Simulation summary

With OFR2, we obtain for Ca1 Cu2 Sn2 in C2/m (uniaxial [001] strain of -1.5%) a calculated band-gap energy of 0.0 eV.
Calculations on C1 Ge1 Si2 in P-4m2 with SG4 yield a calculated band-gap energy of 0.0 eV.
With HSE06+D3(BJ), we obtain for Pt1 S6 Sn1 Zr1 in P3m1 a calculated band-gap energy of 1.0 eV.
With DFT-PBEsol, we obtain for CdAu5Ag2 in Immm a calculated band-gap energy of 0.0 eV.
Calculations on SrAg2Se2 in P-3m1 with DD-r2SCANH yield a calculated band-gap energy of 1.8 eV.
Calculations on MgCd2S2Se in P1 with DFT-HSE06 yield a calculated band-gap energy of 1.2 eV.
With DFT (LDA), we obtain for Co2 V1 Zn1 in P4/mmm a calculated band-gap energy of 0.0 eV.
Calculations on BaSrPd4Sn4 in P-1 with DFT-PBEsol yield a calculated band-gap energy of 0.0 eV.
Calculations on CdHgZn2Se4 in P-42m with evGW0@r2SCAN yield a calculated band-gap energy of 1.3 eV.
Calculations on Ba2SnGeO6 in P21 with DFT-r2SCAN yield a calculated band-gap energy of 3.3 eV.
Calculations on Al1 Mo3 Nb3 Ni1 in Pmm2 with HISS yield a calculated band-gap energy of 0.0 eV.
With DFT-PBEsol, we obtain for Ru1 Ti3 in Immm (at the lattice parameters of Zr3Ru) a calculated band-gap energy of 0.0 eV.
With DD-r2SCANH, we obtain for Al1 B2 Ga1 N4 in Amm2 (biaxial ε∥ = -2.25%, (001) plane) a calculated band-gap energy of 4.9 eV.
Calculations on Ge1 Si3 Sn6 in R3m (at a pressure of 4.5 GPa) with DFT-r2SCAN yield a calculated band-gap energy of 0.0 eV.
Calculations on Ag2 Ga1 In1 Te4 in I-4 with DFT-r2SCAN yield a calculated band-gap energy of 0.7 eV. As measured, AgGa0.5In0.5Te2 (alloy, I-42d) has a band gap of 1.12 eV (film, 295 K, optical absorption edge).
With DFT-r2SCAN, we obtain for Ag1 Cd1 Cu1 Sc1 in F-43m (at the lattice parameters of ScAgCuIn) a calculated band-gap energy of 0.0 eV.
Calculations on As2 B5 P3 in R3m with optB86b-vdW yield a calculated band-gap energy of 1.0 eV.
Calculations on Ba2 Bi2 O2 S3 in C2/m with optB86b-vdW yield a calculated band-gap energy of 1.6 eV.
With MS-PBEl, we obtain for Ge1 Mo1 Si3 V1 in Cm a calculated band-gap energy of 0.0 eV.
With MGGAC, we obtain for Au1 C1 N1 O1 in P21/m (at the lattice parameters of AgNCO) a calculated band-gap energy of 3.0 eV.
Calculations on Ir1 Pt1 in P4/nmm with AM05 yield a calculated band-gap energy of 0.0 eV.
With HISS, we obtain for Nb5 Pt2 Ta3 in Amm2 (shear strain of +1.2% between the [010] and [100] directions) a calculated band-gap energy of 0.0 eV.
Calculations on KAg3Se2 in P-3m1 with DFT-PBEsol yield a calculated band-gap energy of 1.3 eV. As measured, KAg3Se2 (C2/m) has an optical gap of 1.0 eV (roughly, an indirect gap, at an unstated temperature, by UV–vis spectroscopy).
With DFT-PBEsol, we obtain for Ca2 Cs4 S1 Te3 in Cm a calculated band-gap energy of 2.2 eV.